Task: estimate the DFT (LDA) result for B4N3P in Imm2 (remark: doubtful: it includes the strain energy of another functional's geometry).
Answer: formation enthalpy -0.84 eV per atom

Q: What does PET-MAD-S 1.6 (machine-learned potential) give for TiPtSe4 in P-3m1 (remark: doubtful: it includes the strain energy of another functional's geometry)?
A: The formation enthalpy is -0.86 eV per atom.

Q: What does AM05 give for ordered Sn0.25Ge0.75Se in C2/m?
A: The formation enthalpy is -0.27 eV per atom.

Q: What does DFT-PBEsol give for Au2Ag3In5Sn2 in Cm?
A: The formation enthalpy is -0.01 eV per atom.

Q: What does PBE+U give for EuAu3Al7 in R-3c?
A: The formation enthalpy is -0.47 eV per atom.

Task: estimate the PET-MAD-S 1.6 (machine-learned potential) result for Sc2AgSiN4 in P-6m2.
Answer: formation enthalpy -0.90 eV per atom

Task: estimate the DFT-PBE result for ordered PbHf0.5Ti0.5O3 in Amm2.
Answer: formation enthalpy -2.45 eV per atom

Q: What does DFT (LDA) give for Ti3NbAl2C2 in P-6m2?
A: The formation enthalpy is -0.74 eV per atom.

Task: estimate the DFT (LDA) result for Sc2InN3 in I4/mmm.
Answer: formation enthalpy -1.57 eV per atom

Task: estimate the PET-OMat-S (machine-learned potential) result for Fe2Co3Pt3 in P4mm.
Answer: formation enthalpy -0.12 eV per atom

Q: What does PBE+D3(BJ) give for PbZnI4 in P3m1?
A: The formation enthalpy is -0.83 eV per atom.

Q: What does WC give for ordered Hf0.25Zr0.25Ti0.5O2 in C2/m (remark: doubtful: it includes the strain energy of another functional's geometry)?
A: The formation enthalpy is -3.44 eV per atom.

Q: What does SCAN give for BaTiS3 in Pm-3m?
A: The formation enthalpy is -1.89 eV per atom.

Q: What does PET-OMat-S (machine-learned potential) give for Cs2LiSbCl6 in P4/mmm?
A: The formation enthalpy is -1.67 eV per atom.

Task: estimate the SevenNet-0 (machine-learned potential) result for InGaScAlS6 in Cm.
Answer: formation enthalpy -0.95 eV per atom

Task: estimate the MACE-MPA-0 (machine-learned potential) result for ZrSiO4 in I-4m2.
Answer: formation enthalpy -2.95 eV per atom
Measurements on ZrSiO4 (phase not stated) find a formation enthalpy of -2023.8 kJ/mol (298 K).

Q: What does DFT-PBE give for Ga3Al2N2As3 in R3m?
A: The formation enthalpy is -0.20 eV per atom.

Task: estimate the rSCAN result for Ni3ISn2N in R3m (remark: doubtful: it includes the strain energy of another functional's geometry).
Answer: formation enthalpy 0.11 eV per atom

Q: What does DFT-PBE give for ZrTe2 (zirconium(IV) telluride) in P-3m1 (remark: doubtful: it includes the strain energy of another functional's geometry)?
A: The formation enthalpy is -0.88 eV per atom.
In experiments on it, the formation enthalpy is -294.1 kJ/mol (powder, 298.15 K, fluorine combustion calorimetry).

Q: What does DFT-r2SCAN give for ReTe2 (rhenium ditelluride) in Pa-3 (remark: doubtful: it includes the strain energy of another functional's geometry)?
A: The formation enthalpy is 0.19 eV per atom.

Q: What does DFT (LDA) give for pilsenite (Bi4Te3) in R-3m?
A: The formation enthalpy is -0.16 eV per atom.

Q: What does DFT-PBE give for ordered YSc0.5Al0.5N2 in R3m (R3m-type order, 10% pairs of dissimilar atoms) (remark: doubtful: it includes the strain energy of another functional's geometry)?
A: The formation enthalpy is -1.72 eV per atom.

Q: What does DFT-PBE give for ZnNiO2 in C2/m (remark: not the ground state; doubtful: it includes the strain energy of another functional's geometry)?
A: The formation enthalpy is -1.03 eV per atom.

Task: estimate the MACE-MPA-0 (machine-learned potential) result for SiZr3O8 in P-4m2.
Answer: formation enthalpy -3.02 eV per atom